PdPtSbI (P3m1) / r2SCAN+SOC / theoretical band gap Eg 0.00 eV
As2SSeCl2 (P21/m) / PBE+D3(BJ) / theoretical band gap Eg 1.28 eV
HfPt3Se8 (P2/m), sheet, 2 layers / DFT-PBE / theoretical band gap Eg 0.31 eV
wurtzite AlN (P63mc) / HSE06@PBE / theoretical band gap Eg 5.54 eV; vs experiment: band gap = 6.0 eV (hexagonal)
L10 MgIn, (110) slab, 14.0 Å thick / DFT-PBEsol / theoretical band gap Eg 0.00 eV
B3 aluminum arsenide / DFT-HSE06 / theoretical band gap Eg 2.18 eV; vs experiment: band gap = 2.16 eV
PbRuO4 (P-421m), (100) surface, 9.5 Å film / DFT (LDA) / theoretical band gap Eg 0.00 eV
zinc-blende GaAs (F-43m), (110) surface, 14.3 Å film / HSE06@PBE / theoretical band gap Eg 1.37 eV; vs experiment: bulk GaAs (F-43m): band gap = 1.42 eV (298 K, direct)
SnPtS4 (C2/m), sheet, 2 layers / DFT-HSE06 / theoretical band gap Eg 1.89 eV
CoCu3 (C2/c), (001) slab, 7.0 Å thick / DFT-PBE / theoretical band gap Eg 0.00 eV
cadmium stannate (Cd2SnO4) (Pbam), (010) slab, 14.9 Å thick / DFT-PBE / theoretical band gap Eg 0.59 eV
In2TeSe (Cm) / r2SCAN+rVV10 / theoretical band gap Eg 0.67 eV
RbLaCl4 (R-3m), (11-20) slab, 10.2 Å thick / PBE0@PBE (remark: doubtful) / theoretical band gap Eg 8.35 eV
Ba2ZrSnO6 (Fm-3m) / DFT-PBEsol / theoretical band gap Eg 4.13 eV; vs experiment: BaZr0.5Sn0.5O3 (alloy, Pm-3m): band gap = 4.2 eV (UV-vis diffuse reflectance at room temperature)
CdHgS2 (R3m), (11-20) surface, 8.3 Å film / HSE06@PBE / theoretical band gap Eg 1.99 eV
BaSiN2 (Cmce), (001) slab, 7.6 Å thick / DFT-PBE / theoretical band gap Eg 1.64 eV; vs experiment: bulk BaSiN2 (Cmce): optical gap = 4.1 eV (roughly, at an unstated temperature)
In6Te2Se3S (Cm), two-dimensional (2D) nanosheet, 2L / PBE+D3 / theoretical band gap Eg 1.03 eV
Sn3SeS5 (R3), two-dimensional (2D) nanosheet, 1-layer / DFT-HSE06 / theoretical band gap Eg 2.17 eV
ZrBeSi (P63/mmc) / DFT-HSE06 / theoretical band gap Eg 0.00 eV
niobium diselenide (NbSe2), two-dimensional (2D) nanosheet / DFT-PBEsol / theoretical band gap Eg 0.00 eV
ordered Hg0.5Zn0.5Se (P3m1) / PBE0 / theoretical band gap Eg 1.44 eV
ordered Ga0.5In0.5As0.75Sb0.25 (Pmm2) / DFT-PBEsol / theoretical band gap Eg 0.00 eV
scheelite-type AgTcO4 (I41/a) / DFT-PBE / theoretical band gap Eg 1.84 eV
ordered Cd0.5Zn0.5O (P4/mmm) / PBE+D3 / theoretical band gap Eg 0.00 eV
TeSeO6 (P21/c) / HSE06@PBE / theoretical band gap Eg 2.00 eV
La4MnFe3Si4 (I-42m) / DFT-PBE / theoretical band gap Eg 0.00 eV
tin dioxide (SnO2), (001)-oriented slab, approximately 8 Å thick, with Ge on the outermost Sn sites / DFT-HSE06 / theoretical band gap Eg 1.97 eV
berndtite (tin disulfide) (P-3m1), two-dimensional (2D) nanosheet, 4L / HSE06@PBE / theoretical band gap Eg 2.20 eV; vs experiment: SnS2 (P-3m1): band gap = 2.27 eV (monolayer)
ordered Ga0.6Al0.4As0.6Sb0.4 (I-4m2), (100) slab, 8.4 Å thick / DFT (LDA) / theoretical band gap Eg 0.72 eV
Ni3Cu2Al5 (P4/mmm), (110) slab, 6.2 Å thick / WC / theoretical band gap Eg 0.00 eV
MgCd4ZnSe3S3 (Pm) / HSE06@PBE / theoretical band gap Eg 2.08 eV
scotlandite (lead sulfite), (010) slab, 10.6 Å thick / HSE06@PBE / theoretical band gap Eg 4.23 eV